- Y$_{3}$InGa$_{3}$AlN$_{8}$ [Pm], uniaxial strain ε = +2% along [001]: PBE calculated E$_{g}$ 1.1 eV
- ZrTa$_{2}$NbN$_{4}$ [P2/m]: r2SCAN+rVV10 calculated E$_{g}$ 0.0 eV
- CsCuO$_{2}$ [Cmcm]: PBEsol (remark: doubtful) calculated E$_{g}$ 0.9 eV
- RuSi$_{2}$ [Fm$\bar{3}$m], cell parameters taken from CoSi$_{2}$: r2SCAN calculated E$_{g}$ 0.0 eV
- ZrGeO$_{4}$ [Pmn2$_{1}$], (100)-plane biaxial strain: +3%: HSE06@PBE calculated E$_{g}$ 3.5 eV
- HfTi3O8 [C2/m], +1.5% uniaxial strain along [001], other dimensions held: PBE calculated E$_{g}$ 1.9 eV
- CoNiSi$_{4}$ [C2/m], (001)-plane biaxial strain: +1.5%: PBE calculated E$_{g}$ 0.0 eV
- ordered GaP$_{0.5}$As$_{0.5}$ [P$\bar{4}$m2], (100)-plane biaxial strain: -0.5%: PBE calculated E$_{g}$ 0.8 eV; vs expt.: unstrained GaP0.5As0.5 (alloy, F-43m): band gap = 2.0 eV (300 K)
- PtCoOSe [R3m], (0001) in-plane biaxial strain of +1.6%, no out-of-plane cell relaxation: PBEsol calculated E$_{g}$ 0.0 eV
- ordered Na$_{2}$MgSe$_{0.5}$S$_{1.5}$ [Fmm2], uniaxial strain ε = +1.5% along [010]: mBJ calculated E$_{g}$ 4.6 eV
- infinite-layer SrFeO$_{2}$, spin-polarized, FM: SCAN calculated E$_{g}$ 0.0 eV
- InGa$_{3}$Al$_{2}$As$_{6}$ [Cm]: PBE0@PBE calculated E$_{g}$ 1.5 eV
- TiSnSi$_{2}$O$_{8}$ [Immm]: r2SCAN calculated E$_{g}$ 2.3 eV
- ScInN2 [C2/m]: PBEsol calculated E$_{g}$ 1.1 eV
- Na$_{4}$H$_{3}$F [P4/mmm], shear strain of +2.25% between the [110] and [001] directions: r2SCAN calculated E$_{g}$ 4.6 eV
- Ga$_{2}$AlBN$_{4}$ [Pm], (001) in-plane biaxial strain of -3%, no out-of-plane cell relaxation: LDA calculated E$_{g}$ 2.3 eV